{"compound": "RuPd2NiSi4", "space_group": "Pm", "method": "LDA (VWN)", "density of states within about 0.2 eV of the Fermi level [states/eV per atom]": 0.264}
{"compound": "CoAgAl2", "space_group": "P4/mmm", "system": "-3.6% biaxial strain in the (001) plane", "method": "PBEsol", "lattice constant a [Å]": 2.752, "lattice constant c [Å]": 7.079, "density [g/cm³]": 6.839, "mean distance to the nearest neighbour [Å]": 2.510, "shortest distance from Ag to its first shell of neighbours [Å]": 2.752, "longest distance from Ag to its first shell of neighbours [Å]": 2.852}
{"compound": "WReS4 (tungsten rhenium sulfide)", "space_group": "P-3m1", "method": "optB86b-vdW", "volume [Å³ per atom]": 17.8}
{"compound": "CuCrO2 (copper chromium oxide)", "space_group": "C2/m", "system": "under uniaxial strain of +1.6% in the [001] direction", "observed": "CuCrO2 (R-3m): ordered moment = 2.8 μB (for Cr, give or take 0.2, the largest moment of an elliptical helix, at 5 K, by neutron diffraction, on a single crystal)", "method": "PBEsol", "largest spin moment on one atom [μB]": 2.648, "energy relative to the unstrained cell [meV/atom]": 1.666, "uniaxial stress, positive in tension [GPa]": 3.658}
{"compound": "orthorhombic La2Ti2O7", "space_group": "Cmc21", "system": "under uniaxial strain of -1.2% in the [010] direction", "method": "PBEsol", "energy relative to the unstrained cell [meV/atom]": 1.098, "uniaxial stress, positive in tension [GPa]": -2.273}
{"compound": "theta-Al2O3", "method": "r2SCAN", "hole mass (harmonic mean over directions) [m_e]": 4.050}
{"compound": "Zr3Mo2AlN6 (zirconium molybdenum aluminum nitride)", "space_group": "P3m1", "method": "PBEsol", "volume [Å³ per atom]": 10.7}
{"compound": "Ge5Si3", "space_group": "P3m1", "method": "Tersoff (force field)", "volume [Å³ per atom]": 21.6}
{"compound": "Na6Cl5Br", "space_group": "Cmmm", "system": "-1% biaxial strain in the (010) plane", "method": "SevenNet-l3i5 (machine-learned potential)", "energy relative to the unstrained cell [meV/atom]": 0.754, "mean in-plane stress, positive in tension [GPa]": -0.522}
{"compound": "ordered Sc0.6Al0.4N", "space_group": "R-3m", "system": "+1.6% isotropic strain within the (0001) plane", "method": "PBE", "lattice constant a [Å]": 3.136, "lattice constant c [Å]": 37.27, "density [g/cm³]": 4.063, "mean distance to the nearest neighbour [Å]": 2.176, "shortest distance from Al to its first shell of neighbours [Å]": 2.134, "longest distance from Al to its first shell of neighbours [Å]": 2.136}
{"compound": "intermetallic Fe2Rh3In", "space_group": "P-3m1", "system": "(11-20) plane strained biaxially by +1%, remaining dimensions unchanged", "method": "PET-OMat-S (machine-learned potential)", "energy relative to the unstrained cell [meV/atom]": 3.373, "mean in-plane stress, positive in tension [GPa]": 3.595}
{"compound": "Sc5In2N7 (scandium indium nitride)", "space_group": "I4/mmm", "system": "-2% isotropic strain within the (110) plane", "method": "r2SCAN", "calculated band gap [eV]": 0.58}
{"compound": "ordered ZnS0.5Te0.5", "space_group": "P3m1", "method": "PBE+D3(BJ)", "hole mass (harmonic mean over directions) [m_e]": 0.244}
{"compound": "antifluorite Li2Te", "space_group": "Fm-3m", "method": "WC+SOC", "calculated band gap [eV]": 2.06}
{"compound": "Sc2SeTe2", "system": "two-dimensional crystal, uniaxially strained in-plane by +2.4%, normal to a shortest lattice vector", "method": "PBEsol", "calculated smallest direct gap [eV]": 0.932}
{"compound": "vacancy-ordered double perovskite Cs2SnCl6", "space_group": "Fm-3m", "observed": "highest zone-centre phonon = 308 cm⁻¹ (vacancy-ordered double perovskite, powder, Raman spectroscopy)", "method": "PBEsol", "remark": "without LO-TO splitting", "highest zone-center phonon frequency [cm⁻¹]": 292}